Crystal  Space group  System  Functional  Remark  Result  expt.
Ca₂WSe₅  C2, monoclinic  -  DFT (PBEsol)  without LO-TO splitting  highest zone-center phonon 301 cm⁻¹  -
IrO₂  P4₂/mnm, tetragonal  +2% [100] uniaxial strain, lateral dimensions fixed  r2SCAN+SOC  -  density of states within about 0.2 eV of the Fermi level 0.466 states/eV per atom; energy relative to the unstrained cell 4.348 meV/atom; uniaxial stress, positive in tension 6.438 GPa  -
CrNbHfN₃  Imm2, orthorhombic  -  WC  -  magnetic moment 0.38 μB per atom  -
TiNbMo6  Amm2  -  PET-OMAD-S (machine-learned potential)  -  formation energy -0.10 eV per atom  -
MoSnO₄  P2₁3, cubic  under biaxial strain of -1.5% in the (001) plane  DFT (PBEsol)  -  volume 15.7 Å³ per atom  -
Ba₂SrO₃  Immm, orthorhombic  +3% [010] uniaxial strain, lateral dimensions fixed  DFT (r2SCAN)  -  energy relative to the unstrained cell 7.032 meV/atom; uniaxial stress, positive in tension 3.541 GPa  -
WPtCu  P4/nmm  +2% biaxial strain in the (110) plane  r2SCAN-L  -  calculated band gap 0.00 eV  -
YAsO₃  R3m, rhombohedral  -  DFT-LDA  -  calculated smallest direct gap 4.390 eV  -
Rb₂CdZrO₄  I4̄, tetragonal  -  DFT (r2SCAN)  -  density 4.558 g/cm³; mean distance to the nearest neighbour 2.226 Å; lattice constant a 6.195 Å; lattice constant c 8.326 Å; mean distance from the Rb site to its 4 nearest neighbours 2.883 Å  -
MgCdHgS₃  P4̄m2, tetragonal  -  DFT (PBEsol)  -  elastic constant C13 52.86 GPa; elastic constant C33 68.15 GPa; elastic constant C44 25.29 GPa; Poisson's ratio (Hill average) 0.369; longitudinal speed of sound in a polycrystal 4.065 km/s; transverse speed of sound in a polycrystal 1.850 km/s  -
PtSe₂  R3̄m, rhombohedral  -  r2SCAN+D3(BJ)  without LO-TO splitting  highest zone-center phonon 231 cm⁻¹  -
Pt2CuAl  Fm-3m  -  PET-MAD-S 1.6 (machine-learned potential)  -  lowest optical phonon at the zone centre (negative if imaginary) 110.0 cm⁻¹  -
SrTiO₃  P2₁/m, monoclinic  under uniaxial strain of +1.5% in the [001] direction  DFT (r2SCAN)  -  volume 16.5 Å³ per atom  unstrained SrTiO3 (Pm-3m): volume = 11.85 Å³/atom (diffraction)
Rb₄Pd₂SeS₃  Cm, monoclinic  -  MACE-MPA-0 (machine-learned potential)  -  formation energy -0.88 eV per atom  -
Cu₃AuF₈  C2/m, monoclinic  -  r2SCAN+D3(BJ)  not the ground state  magnetic moment 0.17 μB per atom  -
ScGeSb  P4/nmm, tetragonal  -  hybrid DFT (HSE06)  -  calculated band gap 0.00 eV  -
Nb₂MoZn  P4/mmm, tetragonal  -  optB88-vdW  -  volume 16.5 Å³ per atom  -
BaCaZn₂Ge₂  Imm2, orthorhombic  -  DFT (r2SCAN)  -  density of states within about 0.4 eV of the Fermi level 0.215 states/eV per atom; highest zone-centre vibration of the computed cell 234.5 cm⁻¹; energy of mixing from BaZnGe and CaZnGe in the P63/mmc structure 37.14 meV/atom  -
MgAg₂GeTe₄  I4̄2m, tetragonal  -  r2SCANh  -  volume 31.9 Å³ per atom  -
ordered Rb₀.₈K₀.₂H  R3̄m, rhombohedral  -  PET-MAD-S 1.6 (machine-learned potential)  -  formation energy -0.25 eV per atom  -
Sr₂ScBiO₆  R3̄, rhombohedral  -  SevenNet-0+D3(BJ) (machine-learned potential)  without LO-TO splitting  highest zone-center phonon 678 cm⁻¹  -
SrPtGa2Si  I4mm  on the lattice of SrPtAl2Si  hybrid DFT (HSE06)  -  calculated band gap 0.00 eV  -
LaTeF  P4/nmm, tetragonal  -  PET-OMAD-S (machine-learned potential)  -  volume 23.2 Å³ per atom  -
ZrAuLi  I4mm, tetragonal  -  DFT (PBEsol)  without LO-TO splitting  highest zone-center phonon 421 cm⁻¹  -
BaTa2F6  P-31m  -  HISS+SOC  -  calculated band gap 0.60 eV  -
VGeP  I4mm, tetragonal  -  hybrid DFT (HSE06)  -  formation energy -0.38 eV per atom  -
Hf₂AlC  R3m, rhombohedral  -  DFT (r2SCAN)  without LO-TO splitting  highest zone-center phonon 603 cm⁻¹  -
LaOI  P4/nmm  -  r2SCAN+D3(BJ)  -  calculated smallest direct gap 3.780 eV  band gap = 4.82 eV (powder, diffuse reflectance)
V₅Mg  Cmmm, orthorhombic  -  r2SCAN+D3(BJ)-ATM  -  volume 14.1 Å³ per atom  -
layered hexagonal MgMoN₂  -  under biaxial strain of +0.8% in the (112̄0) plane  hybrid DFT (HSE06)  -  calculated smallest direct gap 2.359 eV  -
SrOCl  C2/m  -  r2SCAN+rVV10  doubtful: it includes the strain energy of another functional's geometry  formation energy -2.51 eV per atom  -
Ni2AuGa  P4/mmm  +2.4% biaxial strain in the (001) plane  HSE12s  without LO-TO splitting  highest zone-center phonon 236 cm⁻¹  -